Computed values

Within DFT (r2SCAN), the Co2NiPt3 (0001) surface (P-3m1, trigonal) is found to have a work function of 4.88 eV.
Within RPBE, the SrLa2Y5NiBi6S2 (10-116) surface (R3m, rhombohedral) is found to have an adsorption energy of whole H2 in RPBE of -0.34 eV.
layered hexagonal MgMoN2 (start: r²SCAN) was studied in GW (G0W0@r2SCAN), where its calculated band gap equals 1.29 eV.
Within r2SCAN+rVV10, RhBiSb (P21/c) is found to have a bulk modulus of 107 GPa.
TaPO5 (P-4m2, tetragonal) was studied in DFT (r2SCAN), where its formation energy equals -2.63 eV/atom.
Within DFT (r2SCAN), LiGeTa2O6 (R3m, rhombohedral) is found to have a volume of 12.8 Å³/atom.
Be5TiN4 (Pnnm, orthorhombic) was studied in hybrid DFT (HSE06), where its calculated band gap equals 1.64 eV.
LuTeBr (Pmmn, orthorhombic) was studied in hybrid DFT (HSE06), where its volume equals 37.0 Å³/atom.
Within hybrid DFT (HSE06), LuCuI4 (P-3, trigonal) is found to have a magnetic moment of 0.00 μB/atom.
Within DFT (r2SCAN), Cu as a dilute alloying solute in HfTi4N4 (C2/c, monoclinic) is found to have a heat of solution of Cu of 2.67 eV, a heat of solution of Cu at saturation of 2.76 eV, a change of volume by one atom of Cu of 1.8 Å³ and an excess of the heat at saturation over that from the element of 0.09 eV.
Within RPBE, the Sc7ZrNiCuGe6 (010) surface (P-1, triclinic) is found to have an adsorption energy of whole N2 in RPBE of -0.94 eV.
Within r2SCAN+rVV10, Al2VTe4 (P-3m1, trigonal) is found to have a formation energy of -0.56 eV/atom.
NiB36N36 (C2/m, monoclinic) was studied in r2SCAN+rVV10, where its shear modulus equals 93 GPa and its Young's modulus equals 228 GPa.
Within hybrid DFT (HSE06), SrLaO2(O2) (Cm, monoclinic) is found to have a calculated least direct gap of 2.08 eV and a calculated band gap with spin-orbit coupling of 1.76 eV.
BiZr8Te15 (C2/m, monoclinic) was studied in DFT (r2SCAN), where its magnetic moment equals 0.00 μB/atom.
CsNa2 (Fd-3m, cubic) was studied in DFT (r2SCAN), where its density equals 1.67 g/cm³, its energy above competing phases equals 9 meV/atom, its cohesive energy equals 0.94 eV/atom and its states at Fermi level equals 0.55 per eV per atom.
orthorhombic lithium copper vanadate was studied in r2SCAN+U, where its calculated least direct gap equals 1.09 eV. In experiments on it, the optical gap is 2.15 eV (single crystal, along b, ellipsometry on cooling).
ThSi (thorium monosilicide) (Cmcm, orthorhombic) was studied in DFT (r2SCAN), where its magnetic moment equals 0.00 μB/atom.
MgZn5O6 (C2/m) was studied in DFT (r2SCAN), where its formation energy equals -1.77 eV/atom.
Nb4MoO13 (P1, triclinic) was studied in DFT (r2SCAN), where its formation energy equals -2.68 eV/atom.
Within DFT (r2SCAN), KAsO3 (P-1) is found to have a density of 3.05 g/cm³, an energy above competing phases of 24 meV/atom and a cohesive energy of 4.09 eV/atom.
Mn2InSbO6 (P1) was studied in r2SCAN+U, where its magnetic moment equals 0.00 μB/atom.
rutile TiO2 (P42/mnm) was studied in r2SCAN+rVV10, where its calculated band gap equals 2.22 eV. When it is measured, the band gap is 3.0 eV (rutile, bulk).
Within r2SCAN+rVV10, the (312) surface of HfCuSb2 (I-42d) (remark: perhaps lowered by a distortion) is found to have a surface energy of 0.15 J/m2.